Computed values

Within GGA-PBE, silver subfluoride (Ag2F) (P-3m1, #164) is found to have a volume per atom of 15.5 Å3/atom. In experiments on Ag2F (P-3m1), the volume is 14.56 Å³/atom (diffraction). Within SCAN, yttrium orthoaluminate (R3m, #160) is found to have a volume per atom of 11.7 Å3/atom. As measured, YAlO3 (P63/mmc) has a volume of 12.34 Å³/atom (diffraction).